Computed values

WMoAl2 in P4mm, (110) surface, 4.6 Å film by mBEEF => theoretical bandgap energy 0.0 eV
MgLa2(001) surface in Cmcm, No. 63, 8.6 Å thick film by hybrid DFT (HSE06) => theoretical bandgap energy 0.0 eV
WMoSSe3 in P2/m, No. 10, freestanding sheet, 1 layer thick by rVV10 => theoretical bandgap energy 1.4 eV
Hf6CrSn2 in P-62m, No. 189 by OFR2 => theoretical bandgap energy 0.0 eV
NaLiTe in Pnma, No. 62 by hybrid DFT (HSE06) => theoretical bandgap energy 3.2 eV
Ca4ZnCdN4 in Cmmm, No. 65 by GW (G0W0@PBE) => theoretical bandgap energy 1.0 eV
BaMg6Ag3Au in P-6m2, No. 187 by DFT-PBEsol => theoretical bandgap energy 0.0 eV
MgWO4 in C2/c, No. 15, freestanding sheet, 2-layer stack by rev-vdW-DF2 => theoretical bandgap energy 3.8 eV [experiment: bulk MgWO4 (P2/c): band gap 4.95 eV (77 K, excitation threshold of thermally stimulated luminescence)]
Nb8Fe(001) surface in Fmmm, No. 69, 13.6 Å thick film by hybrid DFT (HSE06) => theoretical bandgap energy 0.0 eV
InAl2N3(010) surface in Cc, No. 9, 4.9 Å thick film by DFT (r2SCAN) => theoretical bandgap energy 1.0 eV
NiAsO4 in I41md by WC => theoretical bandgap energy 0.0 eV
Sb2Te2SeS in P-1, No. 2 by SOGGA => theoretical bandgap energy 0.0 eV
Sc3RhAl3Sn2, (10-10) surface slab, ~12 Å thick, indexed on the ordered crystal's axes, outermost Sc replaced by Lu by DFT (r2SCAN) => theoretical bandgap energy 0.0 eV
Pb4SnS5 in I4/m, (100) surface, 13.9 Å film by HISS+SOC => theoretical bandgap energy 0.4 eV [experiment: bulk Pb0.8Sn0.2S (alloy, Pnma): band gap 1.22 eV (295 K, diffuse reflectance)]
LiCl(110) surface in F-43m, No. 216, 11.5 Å thick film by LAK => theoretical bandgap energy 6.6 eV [experiment: bulk LiCl (Fm-3m): band gap 9.4 eV]
M-YTaO4 by DFT (r2SCAN) => theoretical bandgap energy 4.7 eV [experiment: band gap 5.0 eV (transmittance)]
ordered Zr0.75Ti0.25N(100) surface in I4/mmm, No. 139, 6.7 Å thick film by DFT (LDA) => theoretical bandgap energy 0.0 eV
BaIn6Al2 in P4/mmm, No. 123 by rev-vdW-DF2 => theoretical bandgap energy 0.0 eV
SrInClBr2 in P21/m, (010) surface, 14.1 Å film by hybrid DFT (HSE06) => theoretical bandgap energy 4.1 eV
Au5Cu2(001) surface in C2/c, No. 15, 10.9 Å thick film by HSE03 => theoretical bandgap energy 0.0 eV
ZrPd7As2 in I4/mmm, (100) surface, 6.1 Å film by DFT-PBEsol => theoretical bandgap energy 0.0 eV
Ru4CoNi3Al8 in I4/mmm by r2SCAN-L => theoretical bandgap energy 0.0 eV
Ni2CuIn in I-4m2, (100) surface, 7.5 Å film by DFT (LDA) => theoretical bandgap energy 0.0 eV
LaCo2SiP(100) surface in I4mm, No. 107, 5.9 Å thick film by DFT (r2SCAN) => theoretical bandgap energy 0.0 eV
K2NaP in Cmcm, No. 63 by hybrid DFT (HSE06) => theoretical bandgap energy 1.0 eV
NiAlNO in P4/nmm, (100) surface, 7.1 Å film by DFT (r2SCAN) => theoretical bandgap energy 0.0 eV
Pb2ZnO2Cl2 in C2/m, No. 12, freestanding sheet, 1 layer thick by vdW-DF-cx => theoretical bandgap energy 3.3 eV
Ba4AuAg2(110) surface in C2/m, No. 12, 13.8 Å thick film by HSEsol => theoretical bandgap energy 0.0 eV
Co3Ni in P63/mmc by HISS => theoretical bandgap energy 0.0 eV
BiSb7O4S8 in I4mm, No. 107 by HSE06+D3(BJ) (remark: doubtful) => theoretical bandgap energy 0.5 eV
SrZnSi(11-20) surface in P63/mmc, No. 194, 6.4 Å thick film by hybrid DFT (HSE06) (remark: doubtful) => theoretical bandgap energy 0.2 eV
PtNi6 in R-3m, No. 166 by DFT (r2SCAN) => theoretical bandgap energy 0.0 eV